Calculated properties

Task: estimate the DFT (PBE) result for CuPt-ordered Ga₂AsSb (-1% uniaxial strain along [0001]).
Answer: mean atomic volume 27 Å³ per atom

Q: What does PET-OMat-S (machine-learned potential) give for Mg2ScTa (Pmm2) (+0.8% biaxial strain in the (001) plane)?
A: The mean atomic volume is 21 Å³ per atom.

Q: What does DFT (PBE) give for AuGaSTe (Pm, monoclinic)?
A: The mean atomic volume is 28 Å³ per atom.

Q: What does rigid-ion Morse (force field) give for Zn₂SnO₄ (Pbam, orthorhombic)?
A: The mean atomic volume is 11 Å³ per atom.

Q: What does DFT (PBEsol) give for W₂MoO₉ (Cmmm, orthorhombic) (+1.6% biaxial strain in the (001) plane)?
A: The mean atomic volume is 15 Å³ per atom.

Q: What does DFT (PBEsol) give for beta-Si3N4 (P63/m) (+1.2% uniaxial strain along [1-100])?
A: The mean atomic volume is 11 Å³ per atom.
In the lab, unstrained Si3N4 (P63/m) shows a volume of 10.40 Å³/atom (295 K, diffraction).

Q: What does MACE-MPA-0 (machine-learned potential) give for Pb₃SiC₂ (P3m1, trigonal) (at 0.5 GPa)?
A: The mean atomic volume is 21 Å³ per atom.

Q: What does PET-MAD-S 1.6 (machine-learned potential) give for WMoN₂ (Cm, monoclinic)?
A: The mean atomic volume is 10 Å³ per atom.